Simulation summary

We ran r²SCAN on CdZnSe$_2$(11$\bar{2}$0) (No. 160) (4.2 Å slab) (remark: doubtful: it includes the strain energy of another functional's geometry) and found that its surface energy is 0.3 J m-2. We ran GGA-PBEsol on MgZnO$_2$(110) (No. 123) (10.5 Å slab) and found that its surface energy is 1.1 J m-2. When the (0001) surface of LuOF (R-3m) (18.6 Å film) is calculated with HSE06@PBE, the electron affinity (EA) is 1.7 eV. In experiments on TiO2 (rutile, P42/mnm), the electron affinity is 4 eV. We ran TPSS on rutile titania(001) (No. 136) (7.4 Å slab) and found that its electron affinity (EA) is 4.0 eV. We ran GGA-PBE on Si5GeSn4 (R3m) and found that its bulk modulus B is 56 GPa. When substitutional phosphorus on the tellurium site (site 1 of 4) in TiPd$_2$Te$_4$Se$_2$ (No. 156) (1 in every 16 substituted) is calculated with rev-vdW-DF2, the density of states within about 0.4 eV of the Fermi energy is 0.454 states/eV per atom. When HfPd2 (I4/mmm) is calculated with GGA-PBE, the density of states within about 0.2 eV of the Fermi energy is 0.618 states/eV per atom. We ran r²SCAN on substitutional bismuth on the tin site in copper iron tin sulfide (No. 42) (1 in every 4 substituted) (remark: doubtful) and found that its total spin moment per cell is 0.226 Bohr magnetons and its highest spin moment of any atom is 3.328 Bohr magnetons. We ran r2SCAN+rVV10 on K$_3$NaTe$_2$O$_8$ (No. 164) and found that its ΔH$_f$ is -1.5 eV/atom. When Sb substituting for Ge in Cd2Zn2SiGeS8 (C2/m) (1 in 4) is calculated with GGA-PBE, the lattice parameter along the a axis is 12.89 Å, the lattice parameter b is 7.370 Å, the unit-cell edge length c is 7.399 Å, the ⟨d⟩ from the doped site to its 6 NNs is 2.646 Å and the relative variation of the volume per atom is 1.220 %. When Y3Th (Pm-3m) is calculated with GGA-PBEsol, the bulk modulus B is 45 GPa. As measured, bulk PbBr2 (Pnma) has a band gap of 4.1 eV (8 K, two-photon excitation spectroscopy). When a nanosheet of lead dibromide (No. 64) (2 monolayers) is calculated with HSE06@PBE, the calculated direct gap E$_g$,dir is 3.631 eV. Measurements on PtSe2 (1T bilayer, P-3m1) find a band gap of 0.62 eV (few layers, film, 2 layers, scanning tunneling spectroscopy). When a nanosheet of CdI2-type platinum(IV) selenide (1-layer slab) is calculated with DFT-LDA, the calculated band-gap energy is 1.3 eV. When W substituting for Zr in ZrTiN2 (P3m1) (1 in 9) is calculated with LAK, the density of states within about 0.4 eV of the Fermi energy is 0.316 states/eV per atom. As measured, BN (hexagonal (h-BN), P63/mmc) has a smallest direct gap of 6.45 eV (film, doped, 300 K, photocurrent excitation spectroscopy). When a nanosheet of boron nitride (No. 187) (5 monolayers) is calculated with PBE0@PBE, the calculated direct gap E$_g$,dir is 6.596 eV. When Pb$_2$Si$_3$C$_5$(100) (No. 5) (7.5 Å slab) is calculated with HSE06@PBE, the electron affinity (EA) is 3.3 eV.